Calculated properties

When SnPtS4 [#164] is calculated with LDA, the computed widest gap near the Fermi level is 0.693 eV and the computed gap between filled and empty levels is 0.693 eV.

When N replacing O (NO) (next to 1 Nb, 1 Pb and 1 Sc) in ScPb2NbO6 [#38] (doped with 16.7% nitrogen) is calculated with PW91 (remark: doubtful: the moment doesn't fit the electron count, so bands are partly filled on this k-mesh), the computed widest gap near the Fermi level is 1.644 eV and the computed gap between filled and empty levels is 0.000 eV. Experimentally, undoped ScPb2NbO6 (alloy, Pm-3m) has a band gap of 3.2 eV (optical absorption edge).

When ZrSnS3Se [#156] is calculated with HSE06, the computed widest gap near the Fermi level is 1.151 eV and the computed gap between filled and empty levels is 1.151 eV.

We ran PBE on the neutral Rb self-interstitial (Rb_i) in rock-salt rubidium chloride [#225] (32-atom simulation cell) (remark: doubtful: the moment doesn't fit the electron count, so bands are partly filled on this k-mesh) and found that its computed widest gap near the Fermi level is 4.944 eV and its computed gap between filled and empty levels is 0.000 eV. As measured, undoped RbCl (Fm-3m) has a band gap of 8.3 eV.

When Ga replacing Sn (GaSn) (site 3 of 5) in CdSn5S6 [#6] (1 in every 10 substituted) is calculated with rVV10, the computed widest gap near the Fermi level is 0.325 eV and the computed gap between filled and empty levels is 0.000 eV.

We ran HSE06 on GaP (gallium phosphide) [#166] and found that its computed widest gap near the Fermi level is 1.503 eV and its computed gap between filled and empty levels is 1.503 eV. As measured, GaP (phase not stated) has a band gap of 2.25 eV (300 K, thermal band gap).

We ran AM05 on neutral O in an interstitial position (O_i) in LaYCl6 [#174] (24-atom simulation cell) and found that its computed widest gap near the Fermi level is 3.222 eV and its computed gap between filled and empty levels is 3.222 eV.

When La substituting for Ca in cotunnite-type CaH2 [Pnma] (1 in 8) is calculated with PBEsol, the computed widest gap near the Fermi level is 2.282 eV and the computed gap between filled and empty levels is 0.000 eV.